First-principles data

According to DFT (r2SCAN), Al1 Ba1 Ca1 Cu1 in R3m (on the lattice of BaCaCuGa) has a resistivity from phonons at 300 K (in the basal plane) of 63.87 μΩ cm, a resistivity from phonons at 300 K (along c) of 94.98 μΩ cm, an electron-phonon coupling constant λ of 0.559 and an electrons' mean free path at 300 K of 4.249 nm. According to DFT-PBEsol, Al1 Cu7 in P-6m2 has a resistivity from phonons at 300 K (in the basal plane) of 4.088 μΩ cm, a resistivity from phonons at 300 K (along c) of 2.994 μΩ cm, an electron-phonon coupling constant λ of 0.176 and an electrons' mean free path at 300 K of 25.54 nm. At the DFT (r2SCAN) level, Hf2 Rh1 V3 in R-3m shows a resistivity from phonons at 300 K (in the basal plane) of 27.35 μΩ cm, a resistivity from phonons at 300 K (along c) of 19.94 μΩ cm, an electron-phonon coupling constant λ of 0.190 and an electrons' mean free path at 300 K of 10.20 nm. According to DFT (r2SCAN), C1 Hf1 Nb1 Sn1 in P-6m2 (on the lattice of VNbCSn) has a resistivity from phonons at 300 K (in the basal plane) of 28.57 μΩ cm, a resistivity from phonons at 300 K (along c) of 56.12 μΩ cm, an electron-phonon coupling constant λ of 1.013 and an electrons' mean free path at 300 K of 4.554 nm. At the DFT-PBEsol level, N1 Ta1 W1 in P31m (on the lattice of TaNbN) shows a resistivity from phonons at 300 K (in the basal plane) of 81.20 μΩ cm, a resistivity from phonons at 300 K (along c) of 48.27 μΩ cm, an electron-phonon coupling constant λ of 0.778 and an electrons' mean free path at 300 K of 2.562 nm. At the DFT (r2SCAN) level, La2 Pt1 Se1 in R-3m shows a resistivity from phonons at 300 K (in the basal plane) of 48.93 μΩ cm, a resistivity from phonons at 300 K (along c) of 132.2 μΩ cm, an electron-phonon coupling constant λ of 0.274 and an electrons' mean free path at 300 K of 6.301 nm. According to DFT (r2SCAN), CuGaZn in P4/nmm has a resistivity from phonons at 300 K (in the basal plane) of 5.984 μΩ cm, a resistivity from phonons at 300 K (along c) of 7.745 μΩ cm, an electron-phonon coupling constant λ of 0.471 and an electrons' mean free path at 300 K of 12.74 nm. According to DFT (r2SCAN), Mg4PdAl in I422 has a resistivity from phonons at 300 K (in the basal plane) of 8.220 μΩ cm, a resistivity from phonons at 300 K (along c) of 8.488 μΩ cm, an electron-phonon coupling constant λ of 0.262 and an electrons' mean free path at 300 K of 17.88 nm. According to DFT (r2SCAN), Zr2CO in R-3m (+1% uniaxial strain along [0001]) has a resistivity from phonons at 300 K (in the basal plane) of 13.19 μΩ cm, a resistivity from phonons at 300 K (along c) of 45.33 μΩ cm, an electron-phonon coupling constant λ of 0.476 and an electrons' mean free path at 300 K of 7.481 nm. According to DFT-PBEsol, Al3 Ni1 Ta2 in P6_3/mmc (at 5 GPa) has a resistivity from phonons at 300 K (in the basal plane) of 28.98 μΩ cm, a resistivity from phonons at 300 K (along c) of 7.754 μΩ cm, an electron-phonon coupling constant λ of 0.123 and an electrons' mean free path at 300 K of 16.32 nm. At the DFT (r2SCAN) level, Y2PtAg in P4/mmm shows a resistivity from phonons at 300 K (in the basal plane) of 20.32 μΩ cm, a resistivity from phonons at 300 K (along c) of 21.72 μΩ cm, an electron-phonon coupling constant λ of 0.561 and an electrons' mean free path at 300 K of 5.014 nm. At the DFT (r2SCAN) level, As1 Ca1 Pt1 in P-6m2 shows a resistivity from phonons at 300 K (in the basal plane) of 18.47 μΩ cm, a resistivity from phonons at 300 K (along c) of 92.52 μΩ cm, an electron-phonon coupling constant λ of 0.610 and an electrons' mean free path at 300 K of 5.522 nm. When As1 Ca1 Pt1 (tetragonal noncentrosymmetric As1 Ca1 Pt1 type, I41md) is measured, the electron–phonon coupling constant is 0.5 (ceramic, by McMillan's formula, specific heat and Tc). At the DFT-PBEsol level, D019 Ti3In in P63/mmc shows a resistivity from phonons at 300 K (in the basal plane) of 99.46 μΩ cm, a resistivity from phonons at 300 K (along c) of 43.45 μΩ cm, an electron-phonon coupling constant λ of 0.300 and an electrons' mean free path at 300 K of 3.932 nm. At the DFT (r2SCAN) level, Nb1 Ta1 Zr1 in I4mm shows a resistivity from phonons at 300 K (in the basal plane) of 39.15 μΩ cm, a resistivity from phonons at 300 K (along c) of 68.79 μΩ cm, an electron-phonon coupling constant λ of 1.301 and an electrons' mean free path at 300 K of 1.892 nm. At the DFT-PBEsol level, Al1 Cu1 in P4_2/mmc shows a resistivity from phonons at 300 K (in the basal plane) of 7.970 μΩ cm, a resistivity from phonons at 300 K (along c) of 5.085 μΩ cm, an electron-phonon coupling constant λ of 0.264 and an electrons' mean free path at 300 K of 16.75 nm. Experimentally, Al1 Cu1 (C2/m) has a resistivity of 8.7 μΩ cm (295 K). Experimentally, Al1 Cu1 (body-centered orthorhombic) has a resistivity of 11.4 μΩ cm. According to DFT (r2SCAN), Ca3ZnAl3Cd2 in P-62m has a resistivity from phonons at 300 K (in the basal plane) of 23.41 μΩ cm, a resistivity from phonons at 300 K (along c) of 16.49 μΩ cm, an electron-phonon coupling constant λ of 0.313 and an electrons' mean free path at 300 K of 9.270 nm. According to DFT-PBEsol, Ge1 W1 Zr1 in P-62m (on the lattice of TiWGe) has a resistivity from phonons at 300 K (in the basal plane) of 183.3 μΩ cm, a resistivity from phonons at 300 K (along c) of 40.63 μΩ cm, an electron-phonon coupling constant λ of 0.902 and an electrons' mean free path at 300 K of 1.686 nm. According to DFT-PBEsol, gamma-Nb4N3 in I4/mmm has a resistivity from phonons at 300 K (in the basal plane) of 27.41 μΩ cm, a resistivity from phonons at 300 K (along c) of 27.20 μΩ cm, an electron-phonon coupling constant λ of 0.715 and an electrons' mean free path at 300 K of 3.873 nm. In the lab, NbN0.75 (alloy) shows a resistivity of 109 μΩ cm (300 K). At the DFT (r2SCAN) level, C1 Sn1 Y1 Zr1 in P-6m2 shows a resistivity from phonons at 300 K (in the basal plane) of 18.91 μΩ cm, a resistivity from phonons at 300 K (along c) of 175.3 μΩ cm, an electron-phonon coupling constant λ of 0.314 and an electrons' mean free path at 300 K of 8.610 nm. According to DFT (r2SCAN), C4 Si2 Ti3 V3 in P3m1 (on the lattice of Ti3Ta3C4Si2) has a resistivity from phonons at 300 K (in the basal plane) of 33.68 μΩ cm, a resistivity from phonons at 300 K (along c) of 87.66 μΩ cm, an electron-phonon coupling constant λ of 0.564 and an electrons' mean free path at 300 K of 4.511 nm. At the DFT (r2SCAN) level, IrRh3 in P4/mmm shows a resistivity from phonons at 300 K (in the basal plane) of 5.757 μΩ cm, a resistivity from phonons at 300 K (along c) of 5.929 μΩ cm, an electron-phonon coupling constant λ of 0.401 and an electrons' mean free path at 300 K of 7.330 nm. According to DFT (r2SCAN), LaRh2Zn4 in I4/mmm (on the lattice of LaRh2Cu4) has a resistivity from phonons at 300 K (in the basal plane) of 21.03 μΩ cm, a resistivity from phonons at 300 K (along c) of 42.98 μΩ cm, an electron-phonon coupling constant λ of 0.459 and an electrons' mean free path at 300 K of 6.080 nm. According to DFT (r2SCAN), Ca1 P1 Pt1 in P-6m2 has a resistivity from phonons at 300 K (in the basal plane) of 16.37 μΩ cm, a resistivity from phonons at 300 K (along c) of 130.7 μΩ cm, an electron-phonon coupling constant λ of 0.598 and an electrons' mean free path at 300 K of 5.810 nm. At the DFT (r2SCAN) level, ScHfAu4 in P4/mmm shows a resistivity from phonons at 300 K (in the basal plane) of 12.18 μΩ cm, a resistivity from phonons at 300 K (along c) of 119.0 μΩ cm, an electron-phonon coupling constant λ of 0.194 and an electrons' mean free path at 300 K of 14.40 nm. According to DFT (r2SCAN), Ga1 La1 Mg1 Pd2 in I-4m2 has a resistivity from phonons at 300 K (in the basal plane) of 23.98 μΩ cm, a resistivity from phonons at 300 K (along c) of 40.95 μΩ cm, an electron-phonon coupling constant λ of 0.549 and an electrons' mean free path at 300 K of 4.930 nm. At the DFT-PBEsol level, Nb1 V5 in P-3m1 (remark: doubtful) shows a resistivity from phonons at 300 K (in the basal plane) of 42.49 μΩ cm, a resistivity from phonons at 300 K (along c) of 37.34 μΩ cm, an electron-phonon coupling constant λ of 1.375 and an electrons' mean free path at 300 K of 1.469 nm. At the DFT (r2SCAN) level, TiCuAl5 in P4/mmm shows a resistivity from phonons at 300 K (in the basal plane) of 19.11 μΩ cm, a resistivity from phonons at 300 K (along c) of 29.84 μΩ cm, an electron-phonon coupling constant λ of 0.533 and an electrons' mean free path at 300 K of 5.129 nm. According to DFT-PBEsol, La1 Ni2 P2 in I4/mmm (+2% biaxial strain in the (001) plane, other dimensions held) has a resistivity from phonons at 300 K (in the basal plane) of 37.37 μΩ cm, a resistivity from phonons at 300 K (along c) of 22.19 μΩ cm, an electron-phonon coupling constant λ of 0.467 and an electrons' mean free path at 300 K of 6.302 nm. As measured, unstrained La1 Ni2 P2 (I4/mmm) has a resistivity of 152 μΩ cm (polycrystal, 300 K, four-probe ac). At the DFT (r2SCAN) level, Cu1 Sr1 in R-3m shows a resistivity from phonons at 300 K (in the basal plane) of 10.98 μΩ cm, a resistivity from phonons at 300 K (along c) of 11.25 μΩ cm, an electron-phonon coupling constant λ of 0.157 and an electrons' mean free path at 300 K of 18.42 nm. At the DFT (r2SCAN) level, Al1 Mg5 Pd1 in P4/mmm shows a resistivity from phonons at 300 K (in the basal plane) of 6.491 μΩ cm, a resistivity from phonons at 300 K (along c) of 8.269 μΩ cm, an electron-phonon coupling constant λ of 0.247 and an electrons' mean free path at 300 K of 19.78 nm. According to DFT (r2SCAN), Ir6 W1 Zr1 in P4/mmm (on the lattice of TaWIr6) has a resistivity from phonons at 300 K (in the basal plane) of 8.254 μΩ cm, a resistivity from phonons at 300 K (along c) of 8.162 μΩ cm, an electron-phonon coupling constant λ of 0.229 and an electrons' mean free path at 300 K of 19.07 nm. According to DFT (r2SCAN), Pt2 Sr1 Ti2 in I4/mmm has a resistivity from phonons at 300 K (in the basal plane) of 20.33 μΩ cm, a resistivity from phonons at 300 K (along c) of 36.71 μΩ cm, an electron-phonon coupling constant λ of 0.242 and an electrons' mean free path at 300 K of 8.441 nm.